1. CoFe₂ (space group I4/mmm, tetragonal), under 16 GPa pressure: DFT-PBEsol volume 10.4 Å³ per atom
2. SnIn₂Cu₂ (space group P3̄m1, trigonal), using the Rh₂In₂Sn cell parameters: LDA (VWN) density of states within about 0.2 eV of the Fermi level 0.337 states/eV per atom
3. Ca₄As₂HI (space group R3̄m, rhombohedral): r2SCAN+SOC formation energy -1.33 eV per atom
4. AgNiMg₂ (space group Fm3̄m, cubic), using the Mg₂PtAg cell parameters: DFT-PBEsol magnetic moment 0.00 μB per atom
5. Mo₂V (space group I4/mmm, tetragonal): DFT-r2SCAN resistivity from phonons at 300 K (in the basal plane) 4.698 μΩ cm, resistivity from phonons at 300 K (along c) 5.081 μΩ cm, electron-phonon coupling constant λ 0.236, electrons' mean free path at 300 K 17.65 nm
6. ordered In₀.₄Ga₀.₆P₀.₄Sb₀.₆ (space group R3m, rhombohedral), using the In₂Ga₃P₂As₃ cell parameters: DFT-r2SCAN density of states within about 0.2 eV of the Fermi level 0.052 states/eV per atom
7. Al6As5Sb (space group P3m1), -3% biaxial strain in the (0001) plane: DFT-PBEsol energy relative to the unstrained cell 21.09 meV/atom, mean in-plane stress, positive in tension -4.683 GPa
8. Au₂BaP₄ (space group Fddd, orthorhombic): HSEsol calculated band gap 0.59 eV
9. GaZn₂Ti₃ (space group P4/mmm, tetragonal): HISS lowest optical phonon at the zone centre (negative if imaginary) 104.1 cm⁻¹
10. ReMo3S4Se2Te2 (space group P3m1): HSE06+D3(BJ) volume 18.8 Å³ per atom
11. Li2MgGa (space group Fm-3m): vdW-DF-cx bulk modulus 30 GPa
12. Sn₂CaAs (space group P4/mmm, tetragonal): DFT-HSE06 calculated band gap 0.00 eV
13. TaRu5 (space group P-62m): DFT-HSE06 formation energy -0.14 eV per atom
14. KTlSeS (space group Ima2), +2.25% uniaxial strain along [010]: DFT-r2SCAN energy relative to the unstrained cell 1.479 meV/atom, uniaxial stress, positive in tension 0.731 GPa
15. MgZnO2 (space group R3m): DFT-HSE06 calculated smallest direct gap 3.259 eV; vs measured: MgZnO2 (alloy, P63mc): band gap = 4.5 eV (film)
16. ordered InP₀.₂As₀.₆Sb₀.₂ (space group Imm2, orthorhombic): DFT-r2SCAN (remark: doubtful: the gap is so narrow that the bands may be crossed or inverted) calculated smallest direct gap 0.045 eV
17. AlGaHgTe₂SSe (space group P1, triclinic): DFT-r2SCAN mean distance from Te to its 3 nearest neighbours 2.680 Å
18. Pb₂SiC (space group P3m1, trigonal): DFT-HSE06 density of states within about 0.2 eV of the Fermi level 0.333 states/eV per atom
19. ordered Cd₀.₇₅Zn₀.₂₅S₀.₅Se₀.₅ (space group P3m1, trigonal): Stillinger-Weber (force field) volume 25.0 Å³ per atom
20. WNbSSe₃ (space group P3m1, trigonal): rVV10 formation energy -0.70 eV per atom
21. kotulskite (PdTe) (space group P63/mmc), +2.4% uniaxial strain along [1-100], other dimensions held: DFT-r2SCAN lowest optical phonon at the zone centre (negative if imaginary) 57.20 cm⁻¹
22. CuGePTe (space group R3m, rhombohedral): WC lowest optical phonon at the zone centre (negative if imaginary) 51.49 cm⁻¹
23. Sc2SiSe (space group R-3m): DFT-HSE06 calculated band gap 0.00 eV
24. ordered Ta₀.₇₅Nb₀.₂₅Cr₂ (space group P4̄m2, tetragonal): DFT-PBEsol volume 13.5 Å³ per atom
25. ordered Ti₃Mo₀.₅W₀.₅Ge₂ (space group C2/m, monoclinic): PET-OMat-S (machine-learned potential) shear modulus (Hill average) 49.84 GPa, Young's modulus (Hill average) 134.0 GPa, Poisson's ratio (Hill average) 0.344, longitudinal speed of sound in a polycrystal 5.271 km/s, transverse speed of sound in a polycrystal 2.571 km/s, elastic Debye temperature 343.1 K
26. AgInGa4TeS3Se4 (space group Cm): r2SCAN+D4 volume 24.9 Å³ per atom
27. AlRuIrTa (space group R3m, rhombohedral): DFT-HSE06 volume 14.7 Å³ per atom
28. ordered W₀.₁₂₅Mo₀.₈₇₅ (space group Cmmm, orthorhombic): PET-OMAD-S (machine-learned potential) volume 15.4 Å³ per atom
29. InCu₅Te (space group P4/mmm, tetragonal): DFT-r2SCAN density 8.378 g/cm³, mean distance to the nearest neighbour 2.687 Å, lattice constant a 3.835 Å, lattice constant c 7.547 Å, mean distance from the Cu site to its first shell of neighbours 2.697 Å
30. ordered Mg₀.₄Hg₀.₂Zn₀.₄Te (space group R3m, rhombohedral), +6.75% [0001]/[112̄0] shear strain: DD-r2SCANH calculated smallest direct gap 1.708 eV
31. TiSe₂ (space group Pbcn, orthorhombic), biaxially strained by -2.4% in the (001) plane: DFT-r2SCAN volume 21.3 Å³ per atom; vs measured: unstrained TiSe2 (P-3m1): volume = 21.80 Å³/atom (diffraction)
32. MnAu5 (space group P-62m), +2.25% shear strain between [0001] and [1-100]: DFT-r2SCAN (remark: without LO-TO splitting) highest zone-center phonon 161 cm⁻¹